TiRh [P4/mmm], +3.6% biaxial strain in the (001) plane by PW91 => calculated band gap 0.00 eV [experiment: unstrained TiRh (phase not stated): band gap 0 eV (a metal, no gap)]
AlIn2YN4 [I4/mmm], P = 4 GPa by DFT-PBE => change in volume -2.282 %
ordered Mg0.5Zn0.5Se [R-3m], uniaxially strained by -2% along [0001] by PET-OMat-S (machine-learned potential) (remark: without LO-TO splitting) => highest zone-center phonon frequency 257 cm⁻¹
Ga2In4YLu [Pmm2], (001) plane strained biaxially by +1% by DFT-PBEsol => lattice constant a 4.414 Å, lattice constant b 4.494 Å, lattice constant c 8.838 Å, density 8.170 g/cm³, mean distance to the nearest neighbour 3.090 Å, shortest distance from Y to its first shell of neighbours 3.073 Å
ordered Sn0.25Ge0.375Si0.375 [Cm], uniaxially strained by -2% along [100] by DFT-PBEsol => energy relative to the unstrained cell 4.026 meV/atom, uniaxial stress, positive in tension -2.579 GPa
WHfC2 [R-3m] by DFT-PBEsol => density of states within about 0.4 eV of the Fermi level 0.283 states/eV per atom
ordered Ge0.5Si0.5C [R3m] by DFT-HSE06 => calculated smallest direct gap 2.938 eV
IrGe [Pnma], -1% biaxial strain in the (001) plane by WC => density of states within about 0.2 eV of the Fermi level 0.536 states/eV per atom
Mg3MnO4 [Pm-3m], -2% biaxial strain in the (001) plane by DFT-PBEsol => net magnetic moment 0.00 μB per atom
magnetite (Fe3O4) [Fd-3m] by DFT-PBEsol => net magnetic moment 0.57 μB per atom [experiment: saturation moment per atom 0.5814 μB (cubic inverse spinel)]
GeSSe [Pc] by PET-OMAD-S (machine-learned potential) => bulk modulus 18 GPa
AgNa3O [Pm-3m], (001) plane strained biaxially by -2.4% by DFT-PBEsol => density 3.402 g/cm³, mean distance to the nearest neighbour 2.450 Å, shortest distance from O to its first shell of neighbours 2.246 Å, longest distance from O to its first shell of neighbours 2.332 Å, strain normal to the (001) plane 1.327 %
TiMoN [C2] by DFT (LDA) => density of states within about 0.4 eV of the Fermi level 0.650 states/eV per atom
GaAu2Ag [F-43m] by DFT-PBEsol (remark: without LO-TO splitting) => highest zone-center phonon frequency 135 cm⁻¹
stishovite (silicon dioxide) [P4_2/mnm], uniaxially strained by +2.4% along [110] by DFT-PBEsol => calculated band gap 5.13 eV [experiment: unstrained SiO2 (P42/mnm): optical gap 8.75 eV (single crystal, 290 K, optical absorption threshold)]
ordered Al0.75Ga0.25As [P-43m], (111) plane strained biaxially by -1.5% by GFN1-xTB (tight binding) => energy relative to the unstrained cell 4.138 meV/atom, mean in-plane stress, positive in tension -2.043 GPa